First-principles data

Calculations on O6Ru2Sr in P-31m, trigonal (ε_biax = +1.6% in the (10-10) plane) with GAM (remark: without LO-TO splitting) yield a highest Γ-point phonon frequency of 609 cm^-1. Experiment gives unstrained O6Ru2Sr (layered hexagonal, Ru honeycomb, P-31m) a highest zone-centre phonon of 632.5 cm⁻¹ (powder, 300 K, polarized Raman).

With r²SCAN, we obtain for Pt2SeS in Fmmm (-2.25% uniaxial strain along [100]) (remark: without LO-TO splitting) a highest Γ-point phonon frequency of 397 cm^-1.

With r²SCAN, we obtain for InMnVBr6 in P312 (remark: without LO-TO splitting) a highest Γ-point phonon frequency of 219 cm^-1.

Calculations on Ga2Al3P3As2 in Imm2 (at 2 GPa) with r²SCAN (remark: without LO-TO splitting) yield a highest Γ-point phonon frequency of 446 cm^-1.

Calculations on Ga2SSe2 in I41md, tetragonal with PET-OMat-S (machine-learned potential) (remark: without LO-TO splitting) yield a highest Γ-point phonon frequency of 358 cm^-1.

Calculations on AsGaIn5P5 in P3m1, trigonal (biaxially strained by +2% in the (11-20) plane, cell otherwise fixed) with r²SCAN (remark: without LO-TO splitting) yield a highest Γ-point phonon frequency of 343 cm^-1.

With vdW-DF-C09, we obtain for L12 Pt3Sn (biaxially strained by +1% in the (111) plane, cell otherwise fixed) (remark: without LO-TO splitting) a highest Γ-point phonon frequency of 175 cm^-1.

With PBEsol, we obtain for MgCdZnO3 in R3m (remark: without LO-TO splitting) a highest Γ-point phonon frequency of 570 cm^-1.

Calculations on Co2MnZn4 in R-3m, rhombohedral (at the lattice parameters of MnCo2Al4) with PBEsol (remark: doubtful: the cells may differ in a second way, such as a distortion that only some of them made, so their differences needn't come from the stated change; without LO-TO splitting) yield a highest Γ-point phonon frequency of 254 cm^-1.

Calculations on zinc-blende cadmium selenide in F-43m, cubic (ε_[110] = +1.5%, uniaxial) with HSE06 (remark: without LO-TO splitting) yield a highest Γ-point phonon frequency of 162 cm^-1. In experiments on unstrained CdSe (zincblende, F-43m), the zone-centre TO phonon is 169 cm⁻¹ (300 K).

Calculations on Br2CaSr in R-3m, rhombohedral with HSE06 (remark: without LO-TO splitting) yield a highest Γ-point phonon frequency of 149 cm^-1.

Calculations on BiI6Li2Na in R3, rhombohedral with PBEsol (remark: without LO-TO splitting) yield a highest Γ-point phonon frequency of 222 cm^-1.

Calculations on Cd7S2Se2Te3 in C2/m with r²SCAN (remark: without LO-TO splitting) yield a highest Γ-point phonon frequency of 213 cm^-1.

With PBEsol, we obtain for As5GaIn4 in I-4, tetragonal (remark: without LO-TO splitting) a highest Γ-point phonon frequency of 240 cm^-1. In experiments on In0.8Ga0.2As (alloy, F-43m), the highest zone-centre phonon is 250 cm⁻¹ (far-infrared reflectivity).

Calculations on Ge4SSe4Sn in R3m, rhombohedral (ε_[0001] = -1%, uniaxial) with r²SCAN (remark: without LO-TO splitting) yield a highest Γ-point phonon frequency of 255 cm^-1.

Calculations on Hg3Se4Zn in Amm2, orthorhombic (at 2 gigapascals) with PBEsol (remark: without LO-TO splitting) yield a highest Γ-point phonon frequency of 205 cm^-1.

Calculations on BaAg2TiF8 in P2/m with r²SCAN (remark: without LO-TO splitting) yield a highest Γ-point phonon frequency of 590 cm^-1.

Calculations on Ba2N2Te in C2/m, monoclinic with MACE-MPA-0 (machine-learned potential) (remark: without LO-TO splitting) yield a highest Γ-point phonon frequency of 1486 cm^-1.

Calculations on AsGa4N3 in P3m1, trigonal (ε_[1-100] = -1.5%, uniaxial) with PBEsol (remark: without LO-TO splitting) yield a highest Γ-point phonon frequency of 628 cm^-1.

Calculations on SrPbN2 in I-42d with HSE06 (remark: without LO-TO splitting) yield a highest Γ-point phonon frequency of 588 cm^-1.

Calculations on PdSr2 in Fm-3m, cubic with r²SCAN (remark: without LO-TO splitting) yield a highest Γ-point phonon frequency of 129 cm^-1.

Calculations on Hg4Se5TeZn2 in P3m1, trigonal with PET-OMAD-S (machine-learned potential) (remark: without LO-TO splitting) yield a highest Γ-point phonon frequency of 215 cm^-1.

With MEAM (force field), we obtain for Fe2Mn in Cmcm, orthorhombic (ε_biax = +1.2% in the (100) plane) (remark: without LO-TO splitting) a highest Γ-point phonon frequency of 238 cm^-1.

Calculations on Ba4NiZn in P4/mmm, tetragonal with HSE06 (remark: without LO-TO splitting) yield a highest Γ-point phonon frequency of 107 cm^-1.